Calculated properties

orthorhombic VOCl in Pmmn, under biaxial strain of -2.4% in the (001) plane | LDA (VWN) | density of states within about 0.2 eV of the Fermi energy 1.053 states/eV per atom | spin polarization around the Fermi energy 100 % | maximum local spin moment 1.647 μ_B [experimental value: unstrained VOCl (Pmmn): ordered moment = 1.3 μB (for V, 2 K, neutron powder diffraction)]
rhombohedral WFe3Li4O8 in R-3m | PBE+U | net magnetic moment μ 0.25 Bohr magnetons per atom
ZrTaC2 in P4/mmm, +0.8% biaxial strain in the (001) plane | PET-MAD-S 1.6 (machine-learned potential) | strain energy 2.811 meV atom⁻¹ | mean biaxial stress (tension positive) 4.596 GPa
rhombohedral Hf2ZnMgO6 in R3, under biaxial strain of +1% in the (11-20) plane | rSCAN | calculated minimum direct band gap 4.863 eV
trigonal MgGeN2 in P3m1, under biaxial strain of -2% in the (0001) plane | DFT (PBEsol) | atomic volume 11.6 Å³ per atom
trigonal Cd2HgTe3 in P3m1 | WC | calculated band gap 0.00 eV
TaTi4C5 in I4/mmm, -0.8% biaxial strain in the (100) plane | r2SCAN meta-GGA | calculated band gap 0.00 eV
trigonal Al2Rh6Nb3Ti in P-3m1 | DFT (PBEsol) | E_form -0.61 eV atom⁻¹
β-SnTe | DFT (PBEsol) (remark: doubtful; without LO-TO splitting) | top zone-centre optical mode 28 cm-1 [experimental value: zone-centre TO phonon = 3.2 meV (rock salt, 4 K)]
VTaSe4 in P-6m2 | DFT (PBEsol) | calculated band gap 0.00 eV
half-Heusler BiNiLu in F-43m | DFT (PBEsol) | atomic volume 20.9 Å³ per atom
MnP-type NiSi in Pnma, P = 1.5 GPa | DFT (PBEsol) | atomic volume 11.7 Å³ per atom [experimental value: NiSi (Pnma) at ambient pressure: volume = 12.10 Å³/atom (diffraction)]
trigonal Al2ZnSiO6 in P-3m1, P = 1.5 GPa | HSE06@PBE | calculated minimum direct band gap 2.645 eV
CsNiCl3-type CdCsBr3 | DFT (PBEsol) (remark: without LO-TO splitting) | top zone-centre optical mode 182 cm-1
orthorhombic TiSnPb2O6 in Pmm2 | HSE06 hybrid DFT | calculated band gap 3.41 eV
hexagonal InV3Sc2O9 in P6_3cm | PBE+U | calculated E_g sampled on the k-grid (possibly larger than the full-zone gap, set to 0 when less than 0.1 eV) 1.24 eV
ZnHgI4 in P-4m2, -2.4% uniaxial strain along [100], other dimensions held | r2SCAN+rVV10 | strain energy 2.909 meV atom⁻¹ | uniaxial stress (tension positive) -1.054 GPa
orthorhombic Ag5Mg3Y2 in Amm2 | optB88-vdW | density of states within about 0.2 eV of the Fermi energy 0.712 states/eV per atom
CoCl2, sheet | DFT-LDA | work function φ 6.08 eV
cubic LaB6 in Pm-3m, in the YB6 lattice | revTPSS | calculated band gap 0.00 eV
rhombohedral FeRbP3O9 in R3 | PBE+U | atomic volume 16.7 Å³ per atom
cubic ErHF in F-43m, P = 12 GPa | DFT (PBE) | density of states within about 0.2 eV of the Fermi energy 2.080 states/eV per atom | average electron speed at the Fermi level 0.220 10⁵ m/s | spin polarization around the Fermi energy -99.60 % | maximum local spin moment 2.264 μ_B
hexagonal Ga3PAs2 in P6_3mc, under biaxial strain of +1.6% in the (10-10) plane, other dimensions fixed | DFT (PBEsol) | electron effective mass m* 0.04 m_e
orthorhombic VTa2C3 in Immm, under biaxial strain of -0.75% in the (100) plane | DFT-LDA | d_max from Ta to its first coordination shell 2.196 Å | strain along the (100) plane normal 0.478 %
rhombohedral Sn3PO4F3 in R3 | revTPSS (remark: doubtful) | hole effective mass m_h* harmonically averaged over directions 4.192 m_e
α-quartz SiO2, under biaxial strain of -1% in the (0001) plane | MS2 | calculated minimum direct band gap 6.632 eV [experimental value: unstrained SiO2 (P42/mnm): optical gap = 8.75 eV (single crystal, 290 K, optical absorption threshold)]
cubic Ti2CaBaO6 in Fm-3m, in the BaSrTi2O6 lattice | WC | calculated band gap 1.80 eV
monoclinic Nb3TaAs2P2 in Cm, under biaxial strain of +2% in the (001) plane, other dimensions fixed | DFT (PBEsol) (remark: doubtful) | density of states within about 0.2 eV of the Fermi energy 0.173 states/eV per atom
tetragonal Hf2LaKO6 in I-42m, uniaxial ε_[001] = +3%, ε_⊥ = 0 | DFT (PBEsol) | average nearest-neighbor distance 2.204 Å | shortest K–X distance (X in the first shell) 2.818 Å | d_max from K to its first coordination shell 3.561 Å
hexagonal CuNi2Pt in P-6m2 | PET-OMat-S (machine-learned potential) | lowest optical-branch frequency at the BZ center (negative for an imaginary mode) 67.87 cm-1
tetragonal SnInLa4Si4 in P4/m, in the La4InSnGe4 lattice | DFT (PBE) | incompressibility 51 GPa
tetragonal ZnCdS2 in P-4m2 | DFT (PBEsol) | elastic stiffness coefficient c33 92.76 GPa | elastic stiffness coefficient c44 34.30 GPa | ν_VRH 0.344 | aggregate compressional wave velocity V_P 4.718 km s⁻¹ | speed of sound (shear waves, polycrystal) 2.302 km s⁻¹ | Debye temperature (elastic) 275.7 K